Calculated properties

When Hf3PdCu2Zn3 (space group P-62m) is calculated with optB88-vdW, the calculated band gap is 0.00 eV.
We ran r2SCAN on dihafnium silicide (Hf2Si) (space group I4/mcm) and found that its lattice constant a is 6.551 Å, its lattice constant c is 5.162 Å, its density is 11.54 g/cm³ and its mean distance to the nearest neighbour is 2.720 Å. Measurements on it find a = 6.48, c = 5.21 Å (tetragonal) and a density of 11.49 g/cm³ (Al2Cu type).
We ran MACE-MPA-0 (machine-learned potential) on Sc2ZnAl (space group P4/mmm) and found that its volume is 19.1 Å³ per atom.
When silver gallium telluride (AgGaTe2) (space group I-42d) (+0.5% uniaxial strain along [110]) is calculated with PBEsol, the energy relative to the unstrained cell is 0.108 meV/atom and the uniaxial stress, positive in tension is 0.253 GPa.
We ran PBEsol on In2Ga5As5Sb2 (space group R3m) (at 4 GPa) and found that its volume is 24.4 Å³ per atom.
When K2BaCd2S4 (space group C2/m) is calculated with PBEsol (remark: doubtful), the hole mass (harmonic mean over directions) is 1.054 m_e.
When InCuTiCl6 (space group P312) (+1.5% biaxial strain in the (0001) plane) is calculated with HSE06, the lattice constant a is 6.547 Å, the lattice constant c is 6.737 Å, the density is 2.914 g/cm³, the mean distance to the nearest neighbour is 2.468 Å, the shortest distance from Cu to its first shell of neighbours is 2.570 Å and the longest distance from Cu to its first shell of neighbours is 2.570 Å.
We ran HSE06 on YFe2GeP (space group I4mm) (+2.4% uniaxial strain along [110]) and found that its calculated band gap is 0.00 eV.
When Zn3PrBi2 (space group P-3m1) (+1.2% biaxial strain in the (0001) plane) is calculated with PBEsol, the lattice constant a is 4.975 Å, the lattice constant c is 6.376 Å, the density is 9.173 g/cm³, the mean distance to the nearest neighbour is 2.982 Å, the shortest distance from Zn to its first shell of neighbours is 2.882 Å and the longest distance from Zn to its first shell of neighbours is 3.434 Å.
We ran LDA on A15 Ti3Ir and found that its calculated band gap is 0.00 eV. When Ti3Ir (Pm-3n) is measured, the band gap is 0 eV (a metal, no gap).
We ran LAK on NbW2B6 (space group R-3m) and found that its density of states within about 0.2 eV of the Fermi level is 0.303 states/eV per atom.
When Pt5PdS12 (space group C2/m) (+0.8% uniaxial strain along [100]) is calculated with HSE06+D3(BJ), the calculated band gap is 1.21 eV.
We ran LDA on ordered Hf0.6Zr0.4Se1.4Te0.6 (space group P3m1) (remark: doubtful: it includes the strain energy of another functional's geometry) and found that its energy of formation is -1.17 eV per atom.
When Nb3Ru (space group Pm-3n) is calculated with MS2, the energy of formation is -0.17 eV per atom.
When Fe2Mn3Pt2Ni (space group Pmm2) (+1.5% biaxial strain in the (001) plane) is calculated with PBEsol, the density of states within about 0.2 eV of the Fermi level is 1.058 states/eV per atom, the spin polarisation near the Fermi level is 17.31 %, the largest spin moment on one atom is 2.833 μB, the energy relative to the unstrained cell is 2.640 meV/atom and the mean in-plane stress, positive in tension is 2.451 GPa.
When La6MoO12 (space group R-3) is calculated with r2SCAN+D3(BJ), the volume is 15.9 Å³ per atom.